Q: What does DFT (PBEsol) give for TiNiSi₂ (space group P4/mmm, tetragonal) (+2% biaxial strain in the (001) plane)?
A: The volume is 12.8 Å3/atom.

In the lab, C (Fd-3m) shows a highest zone-centre phonon of 1332 cm⁻¹ (diamond, single crystal, T2g, Raman).
Q: What does PET-OMat-S (machine-learned potential) give for cubic diamond (carbon) (remark: without LO-TO splitting)?
A: The top zone-centre optical mode is 1244 cm-1.

Q: What does DFT (PBEsol) give for BeAl (space group P6̄m2, hexagonal) (at 4 GPa)?
A: The density of states within about 0.2 eV of the Fermi energy is 0.385 states/eV per atom and the mean magnitude of the group velocity on the Fermi surface is 11.48 10⁵ m/s.

Task: estimate the HSEsol result for HfSSe (space group P3m1, trigonal).
Answer: theoretical smallest direct gap 2.362 eV

As measured, AlN (P63mc) has a volume of 10.43 Å³/atom (diffraction).
Q: What does DFT (PBEsol) give for AlN (aluminium nitride)?
A: The volume is 10.5 Å3/atom.

Q: What does DFT-LDA give for GeO (germanous oxide) (space group P4/nmm, tetragonal) (at 0.5 GPa)?
A: The theoretical E_g is 0.67 eV.

Task: estimate the DFT (PBEsol) result for MoRuSi (space group F4̄3m, cubic).
Answer: volume 15.9 Å3/atom

Task: estimate the DFT (PBEsol) result for ordered Ti₀.₅Hf₀.₅S₂ (space group Cmmm, orthorhombic).
Answer: volume 20.5 Å3/atom

Task: estimate the hybrid DFT (HSE06) result for LuYO₃ (space group P3m1, trigonal) (+2% biaxial strain in the (0001) plane, other dimensions held).
Answer: theoretical E_g 5.80 eV

Task: estimate the DFT (r2SCAN) result for VSeO₄ (space group P2₁/c, monoclinic) (spins ferromagnetic).
Answer: enthalpy of formation -1.69 eV atom⁻¹

Q: What does DFT (PBE) give for Li₂ScTaS₄ (space group P2/m, monoclinic) (+3% uniaxial strain along [010])?
A: The volume is 17.2 Å3/atom.

Task: estimate the MACE-MPA-0 (machine-learned potential) result for MgAg₂SiSe₄ (space group I4̄, tetragonal).
Answer: bulk modulus 47 GPa

Task: estimate the WC result for Pb₄Mg₄S₇Se (space group Cm, monoclinic) (+1% biaxial strain in the (100) plane, other dimensions held).
Answer: theoretical smallest direct gap 1.704 eV

Q: What does PBE+D3(BJ) give for ordered AlP₀.₇₅As₀.₂₅ (space group R3m, rhombohedral)?
A: The enthalpy of formation is -0.56 eV atom⁻¹.

When Ga0.25Al0.75N (alloy, wurtzite, P63mc) is measured, the band gap is 5.25 eV (film, 300 K, deep-UV photoluminescence).
Task: estimate the HSE06@PBE result for ordered Ga₀.₂₅Al₀.₇₅N (space group P4̄m2, tetragonal) (at 20 GPa).
Answer: theoretical E_g 4.58 eV

Q: What does PBE+D3(BJ) give for Sb₂SSeTe (space group R3m, rhombohedral)?
A: The a-axis lattice constant is 4.059 Å, the lattice constant c is 28.20 Å, the mass density is 5.970 g/cm3, the mean nearest-neighbour distance is 2.856 Å, the minimum first-shell distance around S is 2.712 Å and the maximum distance from S to its first-shell neighbors is 2.712 Å.

Task: estimate the DFT (PBE) result for Li₄GeCS₆ (space group Cm, monoclinic) (remark: doubtful).
Answer: hole effective mass m_h* harmonically averaged over directions 0.919 mₑ

Q: What does PBE0 give for YScGaN₃ (space group P3m1, trigonal) (on the lattice of YScInN3)?
A: The theoretical smallest direct gap is 3.471 eV.

Task: estimate the rVV10 result for 2H-WTe2 (space group P63/mmc) (+1.5% uniaxial strain along [1-100], other dimensions held).
Answer: mean nearest-neighbour distance 2.770 Å, minimum first-shell distance around Te 2.770 Å and maximum distance from Te to its first-shell neighbors 2.781 Å

Task: estimate the rigid-ion Morse (force field) result for cuprite red copper oxide (+3% biaxial strain in the (111) plane).
Answer: ΔE vs. the undeformed cell 8.633 meV atom⁻¹ and average in-plane stress (σ_xx + σ_yy)/2 (tensile > 0) 3.900 GPa

Experimentally, BaI2 (P-62m) has a = 9.147, c = 5.173 Å (anti-Fe2P type, powder, high-pressure form). Experimentally, BaI2 (Pnma) has a density of 5.15 g/cm³ (printed as specific gravity).
Task: estimate the DFT (PBEsol) result for BaI₂ (barium diiodide) (space group P6̄2m, hexagonal).
Answer: mass density 5.417 g/cm3, mean nearest-neighbour distance 3.502 Å, a-axis lattice constant 9.036 Å, lattice constant c 5.087 Å and first-shell ⟨d⟩ at the I site 3.779 Å

Q: What does DFT (PBEsol) give for Ga₂AlPAs₂ (space group I4̄m2, tetragonal)?
A: The minimum optical phonon frequency ω_min at the Γ point (imaginary modes negative) is 76.64 cm-1.

Task: estimate the PET-OMat-S (machine-learned potential) result for Al₄GaP₇N₁₂ (space group P3m1, trigonal).
Answer: enthalpy of formation -0.06 eV atom⁻¹

In experiments on BaNbO3 (Pm-3m), the volume is 13.18 Å³/atom (diffraction).
Task: estimate the DFT (r2SCAN) result for cubic perovskite BaNbO₃.
Answer: volume 13.8 Å3/atom